Simulation summary

Q: What does DFT-PBEsol give for Ag substituting for Cu in LiYCu4 (F-43m) (1 in 16)?
A: The lattice parameter a is 7.095 angstrom, the average distance from the dopant site to its 6 nearest neighbors is 2.582 angstrom and the change in cell volume per atom is 1.978 %.

Task: estimate the DFT-PBE result for KTlI2 (No. 123).
Answer: lattice parameter a 4.319 angstrom, cell parameter along the c axis 8.608 angstrom, D_calc 5.143 g cm⁻³, average distance from each atom to its closest neighbor 3.734 angstrom and min. internuclear distance 3.731 angstrom

Q: What does DFT-PBE give for a (001)-oriented slab of silicon dioxide (around 7 Å in thickness)?
A: The lattice parameter a is 5.092 angstrom, the lattice constant b is 5.092 angstrom, the average distance from each atom to its closest neighbor is 1.586 angstrom and the thickness d from the bottommost to the topmost atom is 6.262 angstrom.

Task: estimate the DFT-PBEsol result for titanium incorporated on the lanthanum sublattice in lanthanum oxyselenide (No. 164) (sublattice concentration 1/12).
Answer: lattice parameter a 4.007 angstrom, cell parameter along the c axis 7.077 angstrom, average distance from the dopant site to its 4 nearest neighbors 1.938 angstrom and change in cell volume per atom -2.235 %

Q: What does DFT (r2SCAN) give for tantalum incorporated on the hafnium sublattice (next to 2 C and 4 N) in Hf4CN3 (No. 65) (sublattice concentration 1/16)?
A: The lattice parameter a is 6.420 angstrom, the lattice constant b is 9.074 angstrom, the cell parameter along the c axis is 3.204 angstrom, the average distance from the dopant site to its 6 nearest neighbors is 2.264 angstrom and the change in cell volume per atom is -0.536 %.

Task: estimate the DFT-PBEsol result for Al substituting for Mg (site 2 of 3) in Mg3PAs (Pm) (1 in 18).
Answer: lattice parameter a 4.202 angstrom, lattice constant b 4.337 angstrom, cell parameter along the c axis 6.182 angstrom, average distance from the dopant site to its 4 nearest neighbors 2.493 angstrom and change in cell volume per atom -0.893 %

Task: estimate the rev-vdW-DF2 result for ordered W0.5Mo0.5STe (No. 187).
Answer: lattice parameter a 3.336 angstrom and cell parameter along the c axis 13.30 angstrom

Q: What does DFT (r2SCAN) give for In2GaAsSb2 (No. 44)?
A: The lattice parameter a is 4.421 angstrom, the lattice constant b is 13.33 angstrom and the cell parameter along the c axis is 6.257 angstrom.

Q: What does DFT (r2SCAN) give for arsenic incorporated on the tellurium sublattice in β-silver(I) telluride (sublattice concentration 1/8)?
A: The lattice parameter a is 7.952 angstrom, the lattice constant b is 4.468 angstrom, the cell parameter along the c axis is 8.994 angstrom, the average distance from the dopant site to its 8 nearest neighbors is 2.774 angstrom and the change in cell volume per atom is -2.352 %.

Q: What does DFT-PBE give for germanium incorporated on the aluminum sublattice in ordered CuGa0.5Al0.5S2 (No. 82) (sublattice concentration 1/4)?
A: The lattice parameter a is 5.376 angstrom, the cell parameter along the c axis is 10.66 angstrom, the average distance from the dopant site to its 4 nearest neighbors is 2.441 angstrom and the change in cell volume per atom is 1.466 %.

Task: estimate the DFT-PBEsol result for tungsten incorporated on the niobium sublattice in TiNbGe2Si2 (No. 5) (16.7% W doping).
Answer: lattice parameter a 4.855 angstrom, lattice constant b 8.406 angstrom, cell parameter along the c axis 4.970 angstrom, average distance from the dopant site to its 10 nearest neighbors 2.712 angstrom and change in cell volume per atom -0.642 %

Task: estimate the DFT-PBEsol result for fluorine incorporated on the oxygen sublattice (site 5 of 5) in WReO6 (No. 51) (sublattice concentration 1/24).
Answer: lattice parameter a 5.352 angstrom, lattice constant b 3.764 angstrom, cell parameter along the c axis 10.71 angstrom, average distance from the dopant site to its 2 nearest neighbors 2.075 angstrom and change in cell volume per atom 0.510 %

Task: estimate the DFT (LDA) result for K2Ga3 (No. 139).
Answer: lattice parameter a 5.985 angstrom and cell parameter along the c axis 14.16 angstrom
In experiments on it, a = 6.138, c = 14.815 Å (X-ray diffraction).

Q: What does DFT-PBE give for P substituting for O (next to 3 Cd and 1 Zn) in CdZnO2 (R3m) (1 in 14)?
A: The lattice parameter a is 3.442 angstrom, the cell parameter along the c axis is 17.64 angstrom, the average distance from the dopant site to its 4 nearest neighbors is 2.417 angstrom and the change in cell volume per atom is 3.272 %.

Q: What does DFT-PBEsol give for nitrogen incorporated on the carbon sublattice (site 1 of 2) in Si5C3Ge2 (No. 119) (16.7% N doping)?
A: The lattice parameter a is 3.359 angstrom, the cell parameter along the c axis is 24.54 angstrom, the average distance from the dopant site to its 4 nearest neighbors is 1.940 angstrom and the change in cell volume per atom is 0.442 %.

Task: estimate the PBE+D3(BJ) result for ordered Mg0.5Zn0.5Cl2 (No. 12).
Answer: lattice parameter a 13.21 angstrom, lattice constant b 3.584 angstrom, cell parameter along the c axis 12.40 angstrom, D_calc 2.968 g cm⁻³, average distance from each atom to its closest neighbor 2.478 angstrom and lattice parameter β (conventional cell) 118.1 degrees